Simulation summary

* yttrium scandium chloride (YScCl6) in R3, freestanding sheet, 1 layer: PBE+D3(BJ) formation energy -2.3 eV/atom
* tungsten niobium silicide (WNbSi4) in I41/amd, (001) surface, 4.0 Å film: DFT-PBEsol density of states within about 0.2 eV of the Fermi level 1.052 states/eV per atom
* Ge3Si3N8 in Pm, point defect Bi(Si) (site 1 of 3), 1 in 6: DFT-PBEsol lattice constant a 7.911 Å, lattice constant b 3.068 Å, lattice constant c 7.966 Å, mean distance from the doped site to its 4 nearest neighbours 2.119 Å, change in volume per atom 6.253 %
* KLaO2 in R-3m, neutral La interstitial, 28-atom cell: DFT-PBEsol net spin moment of the cell 1 μB, largest spin moment on one atom 0.197 μB
* Ga4Se3S in Cm, freestanding sheet, 2 layers: rVV10 theoretical smallest direct gap 1.255 eV
* CoIr2 intermetallic in C2/c, (001) surface, 4.3 Å film: DFT-r2SCAN (remark: doubtful: it includes the strain energy of another functional's geometry) surface energy 2.2 J/m2
* tetragonal silver indium selenide(110), 8.6 Å film: rev-vdW-DF2 electron affinity 4.8 eV
* sudovikovite (platinum diselenide), under +2.4% of biaxial strain in the (0001) plane: DFT-r2SCAN density of states within about 0.4 eV of the Fermi level 0.228 states/eV per atom
* SnSi2O6 in C2, point defect In(Sn), 1 in 4: HSE03 theoretical widest gap near the Fermi level 4.437 eV, theoretical gap between filled and empty levels 0.000 eV, net spin moment of the cell 1 μB, largest spin moment on one atom 0.141 μB
* sinoite (disilicon dinitride oxide): SevenNet-0 (machine-learned potential) shear modulus (Hill average) 89.40 GPa, Young's modulus (Hill average) 220.7 GPa, Poisson's ratio (Hill average) 0.234, longitudinal speed of sound in a polycrystal 9.710 km/s, transverse speed of sound in a polycrystal 5.720 km/s, elastic Debye temperature 820.3 K; vs experimental value: shear modulus = 92 GPa (ceramic, hot-pressed), Young's modulus = 216.5 GPa (polycrystal, 100% dense, ultrasonic pulse-echo overlap and resonance), Poisson's ratio = 0.2 (polycrystal, 100% dense, ultrasonic pulse-echo overlap and resonance)
* PbCdSeTe(11-20) in R3m, 8.7 Å film: WC (remark: doubtful: it includes the strain energy of another functional's geometry) surface energy 0.3 J/m2
* infinite-layer CaCuO2, point defect Ca(Cu)^×, 32-atom cell: optB88-vdW density of states within about 0.4 eV of the Fermi level 0.152 states/eV per atom